{"formula": "Mn3VS4", "sg": "Pm-3m, #221", "case": "temperature: 300, grain: 20", "xc": "Boltzmann equation in r2SCAN+rVV10", "remark": "without scattering by spins", "average lattice thermal conductivity at 300 K from the Boltzmann transport equation with r2SCAN [W/m-K]": 9.35, "κ_lat along the lowest-conductivity axis (T = 300 K, BTE, r²SCAN) [W/m-K]": 9.35, "max/min LTC anisotropy at 300 K (DFT-r2SCAN + BTE)": 1.00, "average lattice thermal conductivity at 300 K for a grain size of 20 nm (r2SCAN+rVV10) [W/m-K]": 3.3}
{"formula": "HgIn4S6", "sg": "C2/m, #12", "xc": "r2SCAN+rVV10, with independent particles", "thin-film extinction coefficient (k) at λ = 193 nm": 1.88, "refractive index n of the film at 193 nm": 1.57, "thickness for OD 3 at 193 nm [nm]": 58}
{"formula": "RbTlAl2O4", "sg": "Pmn2_1, #31", "xc": "HSE06 hybrid DFT", "calculated direct gap Eg^dir [eV]": 5.28}
{"formula": "Ac3BiFe4O12", "sg": "R3", "xc": "a switching path (energies and Berry phases in r2SCAN+U)", "intrinsic ferroelectric switching field Esw [MV/cm]": 2.9}
{"formula": "SrTe3", "sg": "P-42_1m, #113", "xc": "HSE06 hybrid DFT", "calculated direct gap Eg^dir [eV]": 1.50}
{"formula": "CuGaS2", "sg": "Pna2_1, #33", "case": "(100)-oriented surface", "xc": "r2SCAN meta-GGA", "γ_surf [J/m^2]": 0.55}
{"formula": "UNi3", "sg": "P6_3/mmc, #194", "xc": "r2SCAN meta-GGA", "magnetic moment per atom [μ_B/atom]": 0.48}
{"formula": "ZrZnPN", "sg": "P3m1, #156", "xc": "r2SCANh", "optical permittivity ε_opt": 12.36, "lowest zone-center optical phonon frequency [cm⁻¹]": 117, "maximum zone-center phonon frequency with LO-TO splitting [cm⁻¹]": 620}
{"formula": "Ba2AgP", "sg": "Fm-3m", "case": "(321) surface", "xc": "r2SCAN+rVV10", "valence band maximum below the vacuum level [eV]": 2.67}
{"formula": "LiPd2Ga", "sg": "P63/mmc", "case": "(0001) surface", "xc": "r2SCAN meta-GGA", "γ_surf [J/m^2]": 0.79}
{"formula": "Co2AlRh3Se2S6", "sg": "R-3m, #166", "xc": "HSE06 hybrid DFT", "calculated direct gap Eg^dir [eV]": 1.41}
{"formula": "GaP", "case": "temperature: 300", "xc": "Boltzmann equation in the hybrid HSE06+D3", "average κL at 300 K (HSE06, BTE) [W/m-K]": 127.25, "phonon thermal conductivity κph in the direction where it is lowest, from the Boltzmann equation with HSE06 at 300 K [W/m-K]": 127.25, "κL anisotropy (max/min) at 300 K from the HSE06 phonon BTE": 1.00, "phonon ⟨Γ/ω⟩ at 300 K (HSE06, BTE) [%]": 0.30, "off-diagonal share of the lattice thermal conductivity at 300 K in an HSE06 BTE calculation [%]": 0.00, "measured": "thermal conductivity 77 W/(m K) (300 K, handbook value)"}
{"formula": "GaGeSe", "sg": "P-3m1, #164", "case": "gap: HSE06, wavelength: 589, thickness: 500", "xc": "an independent-particle absorption spectrum with spin-orbit coupling (r2SCAN, with HSE06's shift)", "calculated SOC-included offset of the absorption edge above Eg [eV]": 0.33, "SOC-included refractive index at a wavelength of 589 nm": 3.29, "Δn (589 nm, with SOC)": 0.085}
{"formula": "Hf4B4BiS", "sg": "P-6m2", "xc": "r2SCAN meta-GGA", "mean atomic volume [Å³ per atom]": 13.9}
{"formula": "Li3SrNiBi5", "sg": "P2_1/m, #11", "xc": "r2SCAN+rVV10", "formation energy from the elements [eV atom⁻¹]": -0.43}
{"formula": "Ge5Si", "sg": "Pbam, #55", "xc": "HSE06 hybrid DFT", "calculated direct gap Eg^dir [eV]": 1.21}
{"formula": "rock-salt SrTe", "xc": "r2SCAN+rVV10", "magnetic moment per atom [μ_B/atom]": 0.00}
{"formula": "Lu2HfSe5", "sg": "C2/m, #12", "case": "temperature: 300", "xc": "Boltzmann equation in PET-MAD, on a structure that the potential relaxed and DFT didn't", "ratio of coherences' conductivity κC to total lattice thermal conductivity at 300 K (Boltzmann equation, machine-learned force field) [%]": 3.00, "four-phonon scattering fraction for heat-carrying phonons at 300 K (BTE, MLIP) [%]": 9.0, "MLIP-BTE mean free path Λ50 at 50% thermal conductivity accumulation at 300 K [nm]": 59.8, "BTE-calculated a-axis lattice thermal conductivity κL at T = 300 K using a machine learning potential (MLP) [W/m-K]": 1.53, "lattice thermal conductivity κb at 300 K from BTE calculations with an ML potential [W/m-K]": 4.77, "lattice contribution to the c-axis thermal conductivity at 300 K from Boltzmann transport theory with a machine learning potential (MLP) [W/m-K]": 3.06}
{"formula": "Ca2Hg11Pb5", "sg": "P3m1, #156", "xc": "r2SCAN meta-GGA", "G-modulus [GPa]": 9, "elastic modulus (E) [GPa]": 26}
{"formula": "CuGaGeSiAs4", "sg": "I-4", "xc": "HSE06 hybrid DFT", "calculated SOC-corrected band gap [eV]": 0.98, "energy above the lowest-energy combination of other phases [meV per atom]": -3}
{"formula": "Sc2CSe", "sg": "R-3m", "xc": "r2SCAN meta-GGA", "G-modulus [GPa]": 87, "elastic modulus (E) [GPa]": 211}
{"formula": "LiReO4", "sg": "I41/a", "xc": "r2SCANh", "optical permittivity ε_opt": 2.95, "lowest zone-center optical phonon frequency [cm⁻¹]": 66, "maximum zone-center phonon frequency with LO-TO splitting [cm⁻¹]": 1014}
{"formula": "Li5Sn2Bi", "sg": "P4/nmm", "xc": "r2SCAN meta-GGA", "calculated density [g/cm3]": 5.02, "energy above the lowest-energy combination of other phases [meV per atom]": 42, "cohesive energy of the solid [eV atom⁻¹]": 2.52, "DOS at EF [per eV per atom]": 0.26}
{"formula": "Sc2Ru3Si", "sg": "P6_3/mmc, #194", "case": "(10-12)-oriented surface", "xc": "r2SCAN meta-GGA", "work function φ [eV]": 3.60}